{"formula": "tetragonal F1 N1 S1", "sg": "P-421c", "xc": "rVV10", "remark": "without LO-TO splitting", "ω_max(Γ) [cm^-1]": 1093}
{"formula": "tetragonal Au1 Ge2 K1", "sg": "P4/mmm", "xc": "DFT-PBEsol", "remark": "without LO-TO splitting", "ω_max(Γ) [cm^-1]": 427}
{"formula": "orthorhombic As1 Na2 O8 P1 Sr2", "sg": "Amm2", "xc": "DFT-r2SCAN", "remark": "without LO-TO splitting", "ω_max(Γ) [cm^-1]": 1071}
{"formula": "tetragonal Ge1 Li2 Te4 Zn1", "sg": "I-42m", "xc": "DFT-r2SCAN", "remark": "without LO-TO splitting", "ω_max(Γ) [cm^-1]": 342}
{"formula": "tetragonal Fe1 Ni1 Rh1", "sg": "I4mm", "xc": "SevenNet-l3i5 (machine-learned potential)", "remark": "doubtful: it relaxed to a cell whose proportions differ from the given one's by over 8%; without LO-TO splitting", "ω_max(Γ) [cm^-1]": 409}
{"formula": "L12 TiPd3", "sg": "Pm-3m", "case": "(111) in-plane biaxial strain of +1.5%", "xc": "MEAM (force field)", "remark": "without LO-TO splitting", "ω_max(Γ) [cm^-1]": 264}
{"formula": "cubic C3 Ge1 Si4", "sg": "P-43m", "case": "(001) in-plane biaxial strain of +0.8%", "xc": "PET-MAD-S 1.6 (machine-learned potential)", "remark": "without LO-TO splitting", "ω_max(Γ) [cm^-1]": 699}
{"formula": "1T-VSe2", "case": "(0001) in-plane biaxial strain of +0.8%", "xc": "rVV10", "remark": "without LO-TO splitting", "ω_max(Γ) [cm^-1]": 300}
{"formula": "monoclinic Al1 Ga3 N3 Sb1", "sg": "Cm", "case": "in the In3AlN3Sb lattice", "xc": "DFT-r2SCAN", "remark": "without LO-TO splitting", "ω_max(Γ) [cm^-1]": 563}
{"formula": "orthorhombic Fe3 Pd2 Pt1", "sg": "Cmmm", "xc": "DFT-r2SCAN", "remark": "without LO-TO splitting", "ω_max(Γ) [cm^-1]": 246}
{"formula": "Li2Hg2PSb", "sg": "R3m", "case": "-1.5% uniaxial strain along [1-100]", "xc": "DFT-r2SCAN", "remark": "without LO-TO splitting", "ω_max(Γ) [cm^-1]": 295}
{"formula": "hexagonal Ag1 Al1 O2", "sg": "P63/mmc", "case": "(11-20) in-plane biaxial strain of +1.5%", "xc": "DFT-PBEsol", "remark": "without LO-TO splitting", "ω_max(Γ) [cm^-1]": 761, "observed": "unstrained Ag1 Al1 O2 (3-layer polytype, R-3m): highest zone-centre phonon = 711 cm⁻¹ (powder, Raman)"}
{"formula": "tolovkite (IrSbS)", "sg": "P213", "xc": "DFT-r2SCAN", "remark": "without LO-TO splitting", "ω_max(Γ) [cm^-1]": 358}
{"formula": "tetragonal Cu2 V3", "sg": "I4/mmm", "xc": "DFT-r2SCAN", "remark": "without LO-TO splitting", "ω_max(Γ) [cm^-1]": 316}
{"formula": "trigonal Cs1 Se2 Y1", "sg": "P-3m1", "xc": "PET-OMat-S (machine-learned potential)", "remark": "without LO-TO splitting", "ω_max(Γ) [cm^-1]": 198}
{"formula": "tetragonal Co2 Ge1 Ni2 Si1", "sg": "P4mm", "xc": "DFT-PBEsol", "remark": "without LO-TO splitting", "ω_max(Γ) [cm^-1]": 442}
{"formula": "tetragonal N5 Nb4", "sg": "I4/m", "case": "(001) in-plane biaxial strain of +0.8%", "xc": "DFT-PBEsol", "remark": "without LO-TO splitting", "ω_max(Γ) [cm^-1]": 651}
{"formula": "monoclinic Ca2 La1 O6 Ta1", "sg": "C2/m", "xc": "MACE-MPA-0 (machine-learned potential)", "remark": "without LO-TO splitting", "ω_max(Γ) [cm^-1]": 733}
{"formula": "H2Pb2SOI2", "sg": "Cm", "xc": "r2SCAN+rVV10", "remark": "without LO-TO splitting", "ω_max(Γ) [cm^-1]": 3700}
{"formula": "wurtzite GaN", "case": "shear strain of +1.5% between the [0001] and [1-100] directions", "xc": "DFT-PBEsol", "remark": "without LO-TO splitting", "ω_max(Γ) [cm^-1]": 677, "observed": "unstrained GaN (P63mc): highest zone-centre phonon = 692 cm⁻¹ (300 K, inelastic x-ray scattering)"}
{"formula": "orthorhombic C3 Hf2 Mo2 N1", "sg": "Pmmm", "xc": "DFT-PBEsol", "remark": "without LO-TO splitting", "ω_max(Γ) [cm^-1]": 766}
{"formula": "trigonal Hg1 Mn3 Se1 Te3", "sg": "P3m1", "case": "in the HgZn3SeTe3 lattice", "xc": "PET-OMat-S (machine-learned potential)", "remark": "without LO-TO splitting", "ω_max(Γ) [cm^-1]": 227}
{"formula": "Ru2CuAl3", "sg": "Cmmm", "xc": "DFT-PBEsol", "remark": "without LO-TO splitting", "ω_max(Γ) [cm^-1]": 391}
{"formula": "orthorhombic Fr1 H1 Pd1", "sg": "Cmcm", "xc": "DFT-r2SCAN", "remark": "without LO-TO splitting", "ω_max(Γ) [cm^-1]": 1484}